DFT results

α-germanium selenide (space group Pnma), Nb dopant on a Ge site, 6.25% Nb substitution; GAM; theoretical largest spacing between adjacent energy levels near the Fermi level 0.300 eV; theoretical HOMO-LUMO gap 0.300 eV; vs experiment: undoped GeSe (Pnma): band gap = 1.0 eV (single crystal, optical absorption)
monoclinic Al₂Te₂BrI (space group Cm), As dopant on a Te site (site 1 of 2), site fraction 1/12; HSE06+D3(BJ); theoretical largest spacing between adjacent energy levels near the Fermi level 2.458 eV; theoretical HOMO-LUMO gap 0.000 eV
Sb₄STe₅, neutral Sb on the Te site (site 2 of 3) in a sheet, supercell of 40 atoms; HSE; theoretical largest spacing between adjacent energy levels near the Fermi level 0.856 eV; theoretical HOMO-LUMO gap 0.000 eV
cubic NaBaHgBi (space group F4̄3m), neutral Hg vacancy defect, supercell of 32 atoms; GGA-PBEsol; theoretical largest spacing between adjacent energy levels near the Fermi level 0.706 eV; theoretical HOMO-LUMO gap 0.706 eV
trigonal BaFeS₂O₈ (space group P3̄), neutral S vacancy defect, supercell of 36 atoms; HSE (remark: doubtful); theoretical largest spacing between adjacent energy levels near the Fermi level 1.483 eV; theoretical HOMO-LUMO gap 0.749 eV; net spin magnetic moment per cell 12 μ_B; maximum spin magnetic moment on a single atom 3.492 μ_B
monoclinic TaNbO₅ (space group P2₁/m); HSE; theoretical largest spacing between adjacent energy levels near the Fermi level 3.569 eV; theoretical HOMO-LUMO gap 3.569 eV
monoclinic yttrium zirconate (space group C2/m), F dopant on an O site (4-fold site), site fraction 1/21; WC; theoretical largest spacing between adjacent energy levels near the Fermi level 3.544 eV; theoretical HOMO-LUMO gap 0.273 eV
monoclinic Ga₂PAs (space group Pm), S dopant on a P site (site 1 of 4), site fraction 1/8; HSE; theoretical largest spacing between adjacent energy levels near the Fermi level 1.271 eV; theoretical HOMO-LUMO gap 0.000 eV; vs experiment: undoped Ga2PAs (alloy, F-43m): band gap = 2.0 eV (300 K)
orthorhombic In₂GaAlN₄ (space group Amm2), O dopant on a N site (next to 2 Ga and 2 In), 12.5% O substitution; HSE; theoretical largest spacing between adjacent energy levels near the Fermi level 1.012 eV; theoretical HOMO-LUMO gap 0.000 eV
InGa5S6 (space group P3m1), Ge substituting for In, 1 in 4; MS-B86bl (remark: doubtful: the moment doesn't fit the electron count, so bands are partly filled on this k-mesh); theoretical largest spacing between adjacent energy levels near the Fermi level 0.796 eV; theoretical HOMO-LUMO gap 0.000 eV
tetragonal Sc₅Al₃N₈ (space group P4mm), neutral Al vacancy defect (site 2 of 2), supercell of 32 atoms; HSE (remark: doubtful: the moment doesn't fit the electron count, so bands are partly filled on this k-mesh); theoretical largest spacing between adjacent energy levels near the Fermi level 0.249 eV; theoretical HOMO-LUMO gap 0.000 eV; net spin magnetic moment per cell 2.5 μ_B; maximum spin magnetic moment on a single atom 0.690 μ_B
monoclinic CdSiPAs (space group Cc); HSE12s; theoretical largest spacing between adjacent energy levels near the Fermi level 1.794 eV; theoretical HOMO-LUMO gap 1.794 eV